TiGeO$_{4}$ (P6$_{3}$mc) | WC (remark: doubtful: the cell and its end members may not have kept one structure) | ΔH$_{mix}$ relative to TiO$_{2}$ (P63/mmc) and GeO$_{2}$ (P63/mmc) -77.57 meV atom⁻¹
AlGaScHf (Imma) | MACE-MPA-0 (machine-learned potential) (remark: doubtful: the cell and its end members may not have kept one structure) | ΔH$_{mix}$ relative to Sc$_{2}$GaAl (Cmmm) and Hf$_{2}$GaAl (Cmmm) 24.09 meV atom⁻¹
Hg$_{2}$Sr$_{3}$(100) surface (P4/mbm), film thickness 9.1 Å | r2SCAN+SOC (remark: doubtful: it includes the strain energy of another functional's geometry) | surface energy σ 0.55 J/m2
CuZrSiAs (P4/nmm) | DFT-PBEsol | electronic density of states near the Fermi level (within about 0.4 eV) 0.192 states/eV per atom
Mo$_{2}$TiHfSi$_{4}$ (C2/m), neutral titanium antisite on the molybdenum site (TiMo), 32-atom supercell | DFT-PBEsol | electronic density of states near the Fermi level (within about 0.4 eV) 0.450 states/eV per atom
Ni$_{9}$Fe$_{2}$Mn(0001) surface (P$\bar{3}$m1), film thickness 12.1 Å | DFT-PBEsol | surface energy σ 2.44 J/m2
Sc$_{2}$CdO$_{4}$ (Fd$\bar{3}$m), neutral vacant scandium site (VSc), relative to the pure elements, supercell of 28 atoms | DFT (LDA) (remark: doubtful: it includes the strain energy of another functional's geometry) | formation energy 14.45 eV
Hf$_{6}$C$_{5}$N (C2/m) | DFT (LDA) | electronic density of states near the Fermi level (within about 0.4 eV) 0.151 states/eV per atom
CoSc$_{3}$C$_{4}$(100) surface (Immm), film thickness 3.4 Å | PW91 (remark: doubtful: it includes the strain energy of another functional's geometry) | surface energy σ 2.09 J/m2
tantalum(IV) selenide (TaSe$_{2}$) (P6$_{3}$/mmc), 2D sheet, thickness 1 layer | DFT (LDA) | work function φ 5.64 eV [measured: TaSe2 (P63/mmc): work function = 5.5 eV (film, 4 layers, in-situ ultraviolet photoemission)]
PtZrSe$_{2}$Te$_{2}$, 2D sheet | revPBE (remark: doubtful: the average over energy may be far from the value at the Fermi level itself, and can even change the other way) | electronic density of states near the Fermi level (within about 0.4 eV) 0.201 states/eV per atom
RbPb2AsBr2 (P-6m2) | r2SCAN+rVV10 | electron effective mass 0.17 m0
alpha-quartz silicon(IV) oxide(0001) surface, film thickness 5.5 Å | HSE06@PBE | ionization potential 9.65 eV [measured: SiO2 (amorphous): ionisation energy = 9.4 eV]
Ti$_{2}$ZrPb$_{3}$O$_{9}$ (P4mm), fluorine atom occupying an oxygen lattice site (FO) (site 6 of 6), substitution level 1/18 | DFT (LDA) (remark: doubtful) | total magnetization of the cell 0.224 μ_B | highest spin moment of any atom 0.110 μ_B
iron thiochromite (FeCr$_{2}$S$_{4}$) (Fd$\bar{3}$m), neutral iron antisite on the chromium site (FeCr), 28-atom supercell | DFT-PBEsol | average outward displacement of the defect's nearest neighbors -0.007 Å | displacement d$_{max}$ of the most displaced host atom 0.035 Å
rhombohedral Bi2Te3 (R-3m), sheet, 1 layer | r2SCAN+D3(BJ) | ionization potential 5.62 eV [measured: Bi2Te3 (R-3m): ionisation energy = 5.3 eV (photoemission threshold)]